formula & space group & case & lab value & functional & remark & result \\
\hline
YAl & Cmcm & (001) surface, 11.0 Å film & - & LDA & - & density of states within about 0.2 eV of the Fermi level 0.882 states/eV per atom \\
B2 VRu & Pm-3m & - & - & r2SCAN+D3(BJ)-ATM & - & density of states within about 0.4 eV of the Fermi level 1.531 states/eV per atom \\
InGa$_{5}$P$_{4}$As$_{2}$ & C222, No. 21 & sulfur dopant on an arsenic site (SAs), 1 in 4 & - & r2SCAN & - & lattice constant a 5.624 Å; lattice constant b 16.70 Å; lattice constant c 5.607 Å; mean distance from the doped site to its 4 nearest neighbours 2.466 Å; change in volume per atom 0.131 % \\
Ag$_{4}$Cu & C2/c, No. 15 & (001) surface plane, 9.2 Å film & - & HISS & doubtful: it includes the strain energy of another functional's geometry & surface energy 0.86 J/m² \\
CaAl$_{2}$Se$_{4}$ & I422, No. 97 & (100) surface plane, 3.7 Å film & - & HSE06 & - & mean distance to the nearest neighbour 2.493 Å; distance between the film's outermost nuclei 2.342 Å; shortest distance between two atoms 2.398 Å \\
RbKMg$_{2}$BiSb & Imm2, No. 44 & - & - & mBEEF & - & energy of formation -0.59 eV per atom \\
In$_{2}$S$_{3}$ (indium sulfide) & Pbam, No. 55 & sheet, 2 layers & bulk In2S3 (β, tetragonal, spinel type, I41/amd): smallest direct gap 2.03 eV & LDA & - & calculated smallest direct gap 1.460 eV \\
PdPb$_{4}$ & Ccce, No. 68 & - & - & PET-OMAD-S (machine-learned potential) & - & volume 27.1 Å³ per atom \\
palmierite-type strontium orthovanadate & - & cerium dopant on a vanadium site (Ce$_\text{V}$), 1 in 4 & undoped Sr3V2O8 (R-3m): optical gap 3.75 eV (powder, diffuse reflectance edge) & DD-r2SCANH & doubtful: differences from other cells or methods may come from unequal k-meshes, smearings or other settings & calculated widest gap near the Fermi level 2.487 eV; net spin moment of the cell 0.500 μB; largest spin moment on one atom 0.156 μB \\
In$_{3}$Se$_{2}$ & Fdd2, No. 43 & neutral interstitial selenium (Se$_\text{i}$), 30-atom cell, In-rich & - & r2SCAN & - & defect formation energy 0.68 eV \\
MnO (manganese(II) oxide) & P$\bar{6}$2m, No. 189 & - & MnO (Fm-3m): ordered moment 5 μB (for Mn, neutron diffraction) & LDA & - & density of states within about 0.4 eV of the Fermi level 1.046 states/eV per atom; largest spin moment on one atom 3.933 μB \\
Ca$_{2}$Pd$_{2}$Si & Fdd2, No. 43 & tantalum dopant on a calcium site (TaCa), 1 in 12 & - & HSE06 & - & density of states within about 0.4 eV of the Fermi level 0.366 states/eV per atom \\
Mg$_{5}$Ni & P4/mmm, No. 123 & (110) surface plane, 4.4 Å film & - & r2SCAN & - & mean distance to the nearest neighbour 2.764 Å; distance between the film's outermost nuclei 2.459 Å; shortest distance between two atoms 2.452 Å \\
Fe$_{2}$Ti$_{3}$O$_{8}$ & C2/m, No. 12 & - & - & PBEsol & - & energy of formation -2.43 eV per atom \\
CoNi$_{3}$ & R$\bar{3}$m, No. 166 & - & - & PBEsol & - & volume 10.4 Å³ per atom \\
SrIr$_{2}$Si$_{2}$ & I4/mmm, No. 139 & neutral iridium vacancy (VIr), 25-atom cell & - & PBEsol & - & density of states within about 0.4 eV of the Fermi level 0.332 states/eV per atom \\
NbRuAu & Cmcm, No. 63 & (100) surface plane, 9.2 Å film & - & HSE06 & - & work function 4.00 eV \\
SiO2 & P6322 & - & SiO2 (phase not stated): band gap 9.0 eV (indirect) & r2SCAN-L & - & calculated band gap 5.77 eV \\
SnPt$_{2}$S$_{4}$Se$_{2}$ & P3m1, No. 156 & neutral sulfur vacancy (VS) (site 3 of 4), 36-atom cell & - & mBEEF & - & calculated widest gap near the Fermi level 1.146 eV; calculated gap between filled and empty levels 1.146 eV \\
LaAuO & P4/nmm, No. 129 & - & - & MS-PBEl & - & hole mass (harmonic mean over directions) 0.597 m_e \\
La3W2N6 & I4/mmm & (101) surface, 7.8 Å film & - & PBEsol & - & work function 3.00 eV \\
RbAlPH & P6$_{3}$mc, No. 186 & (11$\bar{2}$0) surface plane, 7.9 Å film & - & HSE06 & - & distance between the film's outermost nuclei 7.049 Å; shortest distance between two atoms 1.643 Å \\
Tl$_{2}$Po & P3, No. 143 & antimony dopant on a polonium site (SbPo) (site 1 of 3), 11.1% Sb & - & HSE06 & doubtful: the moment doesn't fit the electron count, so bands are partly filled on this k-mesh & calculated gap between filled and empty levels 0.000 eV; net spin moment of the cell 0.750 μB; largest spin moment on one atom 0.192 μB \\
SnGe$_{2}$SSe$_{5}$ & Cm, No. 8 & - & - & rev-vdW-DF2 & - & energy of formation -0.21 eV per atom \\
Co2Ni & I4/mmm & (100) surface, 6.1 Å film & - & PBEsol+DMFT & - & largest lasting moment of a d shell in the paramagnet 1.457 μB; largest instantaneous moment of a d shell 1.823 μB; mass enhancement of the quasiparticles 3.299 \\
AuCu$_{5}$Sn$_{5}$Bi & P1, No. 1 & - & - & r2SCAN & - & lattice constant a 4.213 Å; lattice constant b 5.136 Å; lattice constant c 11.20 Å \\
CaB$_{2}$N$_{4}$H$_{16}$ & C2/m, No. 12 & neutral boron antisite on the nitrogen site (BN), 69-atom cell, from the pure elements & - & SCAN+rVV10 & doubtful: it includes the strain energy of another functional's geometry & defect formation energy 0.20 eV \\
LaRuSi$_{2}$ & P2$_{1}$/m, No. 11 & (010) surface plane, 4.1 Å film & - & rev-vdW-DF2 & - & work function 3.53 eV \\
Cd$_{2}$ZnSSe$_{2}$ & Pm, No. 6 & neutral cadmium vacancy (VCd) (site 2 of 4), 48-atom cell & - & LDA & - & net spin moment of the cell 0.054 μB; largest spin moment on one atom 0.005 μB \\
Zr$_{3}$TiN & R$\bar{3}$m, No. 166 & oxygen dopant on a nitrogen site (ON), 1 in 7 & - & PBEsol & - & density of states within about 0.4 eV of the Fermi level 0.907 states/eV per atom \\
LuPo (lutetium polonide) & Fm$\bar{3}$m, No. 225 & (110) surface plane, 13.0 Å film & - & r2SCAN & - & surface energy 0.49 J/m² \\
ZrSnSe$_{4}$ & Imm2, No. 44 & - & - & rVV10 & - & bulk modulus 28 GPa \\